Simulation summary

With DFT-LDA, we obtain for Mn1 Ni1 O7 V2 in C2 an energy of formation of -2.28 eV/atom. With DFT (PBE), we obtain for Cd3 Ge3 Ni4 in P2/m (remark: doubtful: it includes the strain energy of another functional's geometry) an energy of formation of -0.12 eV/atom. With PET-OMat-S (machine-learned potential), we obtain for PtSnV2Se8 in P3m1 (remark: doubtful: it includes the strain energy of another functional's geometry) an energy of formation of -0.45 eV/atom. Calculations on C1 N2 Nb1 Zr2 in Cm (Cm order with 44% unlike pairs) with DFT (r2SCAN) yield an energy of formation of -1.10 eV/atom. Calculations on Ce1 Ti1 in R-3m with DFT (PBEsol) yield an energy of formation of 0.27 eV/atom. With DFT (PBE), we obtain for Cu2PbP2Cl2 in Fmm2 an energy of formation of -0.25 eV/atom. Calculations on ordered Ta0.5Nb0.5Sb in Imm2 with DFT (PBEsol) yield an energy of formation of -0.04 eV/atom. Calculations on Al3 As2 P1 in Cmc21 with SCAN (remark: doubtful: it includes the strain energy of another functional's geometry) yield an energy of formation of -0.64 eV/atom. With rSCAN, we obtain for lithium zinc antimonide (LiZnSb) in P4/nmm (remark: doubtful: it includes the strain energy of another functional's geometry) an energy of formation of -0.39 eV/atom. With DFT (PBEsol), we obtain for Nb2CGe MAX phase in P63/mmc an energy of formation of -0.65 eV/atom. Calculations on La3 N3 O4 Ti2 in Immm with optB88-vdW (remark: doubtful: it includes the strain energy of another functional's geometry) yield an energy of formation of -2.81 eV/atom. With DFT (PBEsol), we obtain for cubic PbHfO3 in Pm-3m an energy of formation of -2.60 eV/atom. With PBE+D3(BJ), we obtain for Ag5 Cu1 Sn2 in Pm (remark: doubtful: it includes the strain energy of another functional's geometry) an energy of formation of 0.03 eV/atom. With PET-OMat-S (machine-learned potential), we obtain for Ni1 Si1 V1 in F-43m an energy of formation of -0.36 eV/atom. Calculations on As2 O3 Y4 in P-6m2 with TPSS (remark: doubtful: it includes the strain energy of another functional's geometry) yield an energy of formation of -2.43 eV/atom. With rev-vdW-DF2, we obtain for Mo1 S6 Sn1 Ti1 in Cm an energy of formation of -0.86 eV/atom. Calculations on NaCuPdH4 in I-4m2 with DFT-LDA (remark: doubtful: it includes the strain energy of another functional's geometry) yield an energy of formation of -0.04 eV/atom. With DFT (PBE), we obtain for Mo1 Ti1 in R-3m an energy of formation of 0.18 eV/atom. Calculations on O7 Ta1 Y3 in C2221 with DFT (r2SCAN) (remark: doubtful: it includes the strain energy of another functional's geometry) yield an energy of formation of -3.77 eV/atom. With DFT (PBEsol), we obtain for palladium monosilicide (PdSi) in I4/mcm an energy of formation of -0.41 eV/atom. Experiment gives PdSi (Pnma) a formation enthalpy of -57.8 kJ/mol. With MACE-MPA-0 (machine-learned potential), we obtain for rutile germania in P42/mnm (started as Pnnm) (remark: doubtful: it includes the strain energy of another functional's geometry) an energy of formation of -1.78 eV/atom. When GeO2 (P42/mnm) is measured, the formation enthalpy is -580.1 kJ/mol (298.15 K). Calculations on Fe1 La1 Si1 in I41md with SevenNet-0 (machine-learned potential) (remark: doubtful: it relaxed to a cell whose proportions differ from the given one's by over 8%) yield an energy of formation of -0.45 eV/atom. With DFT (PBEsol), we obtain for Ga1 Li2 in P-62m an energy of formation of -0.24 eV/atom. In the lab, Ga1 Li2 (Cmcm) shows a formation enthalpy of -73.8 kJ/mol (by direct reaction calorimetry). With DFT (r2SCAN), we obtain for Al1 Cu1 Ir1 in Fmmm (remark: doubtful: it includes the strain energy of another functional's geometry) an energy of formation of -0.10 eV/atom. With DFT (PBE), we obtain for C1 In2 K1 Sb1 in P4mm an energy of formation of 0.50 eV/atom. Calculations on ordered Li0.5Na1.5O in R-3m with DFT-LDA yield an energy of formation of -1.39 eV/atom. With r2SCAN+D3(BJ), we obtain for K2Hg3Ge2Te8 in C2 (remark: doubtful: it includes the strain energy of another functional's geometry) an energy of formation of -0.37 eV/atom. Calculations on Cd1 H4 Mg1 O4 in C2/m with PBE+D3(BJ) yield an energy of formation of -1.43 eV/atom. With DFT (PBE), we obtain for Ge2 Se3 Sn1 in C2/m an energy of formation of -0.28 eV/atom. Calculations on Ag3 As1 Ca3 P2 in P-6 with r2SCAN+D3(BJ) yield an energy of formation of -0.90 eV/atom. With DFT (PBE), we obtain for N4 O8 Zr7 in P-1 an energy of formation of -2.77 eV/atom. With WC, we obtain for PtNi2CoAl2 in P4mm (remark: doubtful: it includes the strain energy of another functional's geometry) an energy of formation of -0.43 eV/atom.